{"compound": "PtNiSi₂ (010)", "space_group": "#26", "system": "11.7-Å-thick slab", "method": "LDA", "remark": "doubtful: it includes the strain energy of another functional's geometry", "surface energy [J/m²]": 2.42}
{"compound": "AuInSn (101̄1)", "space_group": "#166", "system": "8.0-Å-thick slab", "method": "PBE", "work function [eV]": 4.04}
{"compound": "Hf₄TiSnSiGeO₁₆", "space_group": "#47", "method": "PBE", "formation energy [eV per atom]": -2.73}
{"compound": "BaRu2P2", "space_group": "I4/mmm", "system": "(101) surface, 7.6 Å film", "method": "PBEsol", "work function [eV]": 4.34}
{"compound": "Co₃Al₈ (100)", "space_group": "#12", "system": "8.0-Å-thick slab", "method": "PBE", "remark": "doubtful: it includes the strain energy of another functional's geometry", "surface energy [J/m²]": 0.97}
{"compound": "HfSnS2Se2", "space_group": "Pm", "method": "LDA", "volume [Å³ per atom]": 22.9}
{"compound": "FeB-type titanium monosilicide", "space_group": "#62", "system": "neutral Ti vacancy (V_Ti), 32-atom simulation cell, Si-rich chemical potentials", "method": "PET-OMAD-S (machine-learned potential)", "formation energy [eV]": 1.48}
{"compound": "stannic oxide", "space_group": "#122", "method": "r²SCAN", "lattice constant a [Å]": 5.788, "lattice constant c [Å]": 8.051}
{"compound": "platinum (110)", "system": "6.9-Å-thick slab", "method": "RPBE+SOC", "density of states within about 0.2 eV of the Fermi level [states/eV per atom]": 1.640}
{"compound": "Ge₃Si₃N₈", "space_group": "#9", "system": "neutral N vacancy (V_N) (site 4 of 8), pure-element reservoirs, 28-atom supercell", "method": "LDA", "remark": "doubtful: it includes the strain energy of another functional's geometry", "formation energy [eV]": 5.10}
{"compound": "LiSi₂N₃ (110)", "space_group": "#36", "system": "4.6-Å-thick slab", "method": "PBEsol", "surface energy [J/m²]": 1.80}
{"compound": "Sn2PtSSe5", "space_group": "Cm", "system": "sheet, 2 layers", "method": "PBE+D3(BJ)", "calculated smallest direct gap [eV]": 1.148}
{"compound": "Bi₂Sb₂STe₅", "space_group": "#6", "method": "HSE06@PBE", "calculated smallest direct gap [eV]": 0.634}
{"compound": "La₄S₅O (010)", "space_group": "#8", "system": "4.3-Å-thick slab", "method": "MACE-MPA-0 (machine-learned potential)", "surface energy [J/m²]": 0.54}
{"compound": "ZrTa₂Nb₃N₆", "space_group": "#38", "system": "O-on-N substitution (O_N) (next to 3 Nb, 2 Ta and 1 Zr), 16.7% O doping", "method": "PBE", "density of states within about 0.4 eV of the Fermi level [states/eV per atom]": 0.233}
{"compound": "GaAlNP (112̄0)", "space_group": "#156", "system": "10.6-Å-thick slab", "method": "LDA", "remark": "doubtful: it includes the strain energy of another functional's geometry", "surface energy [J/m²]": 0.49}
{"compound": "LaAu (010)", "space_group": "#63", "system": "22.7-Å-thick slab", "method": "vdW-DF", "work function [eV]": 2.07}
{"compound": "cubic aluminum nitride (110)", "space_group": "#216", "system": "15.6-Å-thick slab", "method": "r²SCAN", "calculated band gap [eV]": 3.29, "experimental value": "bulk AlN (zinc blende, F-43m): band gap = 5.34 eV (indirect)"}
{"compound": "YRe2SiC", "space_group": "Cmcm", "method": "optB88-vdW", "density of states within about 0.4 eV of the Fermi level [states/eV per atom]": 0.506}
{"compound": "ilmenite cadmium titanium oxide", "method": "PBEsol", "calculated widest gap near the Fermi level [eV]": 2.983, "calculated gap between filled and empty levels [eV]": 2.983, "experimental value": "CdTiO3 (R-3): band gap = 3.98 eV (film, 125.07 nm, UV-Vis transmission)"}
{"compound": "LaSbOSe₂ (100)", "space_group": "#129", "system": "6.1-Å-thick slab", "method": "PBE", "work function [eV]": 3.99}
{"compound": "KLiAu₂S₂ (010)", "space_group": "#38", "system": "5.9-Å-thick slab", "method": "PBE", "remark": "doubtful: the cells may differ in a second way, such as a distortion that only some of them made, so their differences needn't come from the stated change", "electron affinity [eV]": 2.69}
{"compound": "Y₅Sc₃In₄N₁₂", "space_group": "#119", "method": "HSEsol", "remark": "doubtful: it includes the strain energy of another functional's geometry", "energy of mixing from Sc2InN3 and Y2InN3 in the P4/mmm structure [meV/atom]": 29.64}
{"compound": "hafnium orthosilicate (110)", "space_group": "#216", "system": "5.8-Å-thick slab", "method": "HSE06@PBE", "calculated smallest direct gap [eV]": 6.324}